First-principles data

Mn6PbGaC2 (No. 123) | PBE | density of states within about 0.2 eV of the Fermi level 0.773 states/eV per atom | spin polarisation near the Fermi level -42.76 % | largest spin moment on one atom 2.448 μB
rock-salt HfC | r2SCAN | density of states within about 0.2 eV of the Fermi level 0.120 states/eV per atom | shear modulus (Hill average) 198.2 GPa | Young's modulus (Hill average) 470.8 GPa | elastic constant C11 535.0 GPa | elastic constant C12 109.5 GPa | elastic constant C44 189.0 GPa [observed: shear modulus 195 GPa (room-temperature experiment of Brown et al. 1966), Young's modulus 425 GPa (face-centered cubic), C11 500 GPa (B1 NaCl, 298 K), C12 114 GPa (B1 NaCl, 298 K), C44 180 GPa]
InSb (No. 59), -3% uniaxial strain along [010] | rSCAN | density of states within about 0.2 eV of the Fermi level 0.382 states/eV per atom
CoNiSi4 (No. 123), -0.8% uniaxial strain along [100] | PBEsol | density of states within about 0.2 eV of the Fermi level 0.177 states/eV per atom | energy relative to the unstrained cell 0.668 meV/atom | uniaxial stress, positive in tension -2.022 GPa
ordered Hf0.25Zr0.75 (No. 187) | r2SCAN | density of states within about 0.2 eV of the Fermi level 0.804 states/eV per atom | mean Fermi velocity 3.531 10⁵ m/s
ordered Ge0.25Si0.75C (No. 25), at 4 GPa | GFN1-xTB (tight binding) | density of states within about 0.2 eV of the Fermi level 0.234 states/eV per atom
CoRuNi2Si4 (No. 6) | PBE | density of states within about 0.2 eV of the Fermi level 0.396 states/eV per atom | spin polarisation near the Fermi level -30.22 % | largest spin moment on one atom 0.284 μB
ordered Sn0.5Si1.5GeC (No. 8), -0.5% biaxial strain in the (001) plane | GFN1-xTB (tight binding) | density of states within about 0.2 eV of the Fermi level 0.041 states/eV per atom | energy relative to the unstrained cell 0.509 meV/atom | mean in-plane stress, positive in tension -0.892 GPa
TaNbCN (No. 8), -2.4% uniaxial strain along [100] | r2SCAN | density of states within about 0.2 eV of the Fermi level 0.497 states/eV per atom | mean Fermi velocity 3.528 10⁵ m/s
PbPd3S4 (Pmmm) | PBE | density of states within about 0.2 eV of the Fermi level 0.350 states/eV per atom
ordered Mg0.5Cd0.5 (No. 156), +4.5% biaxial strain in the (0001) plane | WC (remark: doubtful: the k-mesh, or the interpolation on it, may be too coarse) | density of states within about 0.2 eV of the Fermi level 0.409 states/eV per atom
KP2 (No. 227) | r2SCAN (remark: doubtful) | density of states within about 0.2 eV of the Fermi level 0.787 states/eV per atom